Computed values

crystal & symmetry & case & theory & result & experiment \\
\hline
barium niobium oxide Ba$_5$Nb$_4$O$_{15}$ & #164 & - & DFT (r2SCAN) & E$_f$ -3.19 eV per atom & - \\
spinel cadmium chromium selenide & - & on the r2SCAN structure & hybrid DFT (HSE06) & theoretical bandgap 1.26 eV & band gap 1.16 eV (20 K) \\
fcc copper & - & - & DFT-LDA & volume per atom 10.9 Å³ per atom & volume 11.81 Å³/atom (diffraction) \\
galena (PbS) & Fm-3m & - & r2SCAN0 & rigidity modulus μ of the isotropic aggregate 34.1 GPa; isotropic Young's modulus 86.3 GPa; isotropic Poisson ratio ν 0.264; elastic stiffness c11 145 GPa; elastic stiffness c12 19.2 GPa; elastic stiffness c13 19.2 GPa & shear modulus 27.9 GPa (isotropic average of measured elastic constants), Young's modulus 70.2 GPa (rock salt, ultrasonic sound velocity), Poisson's ratio 0.267 (treated as isotropic solid), C11 127 GPa (galena, single crystal, 298 K), C12 29.8 GPa (cubic) \\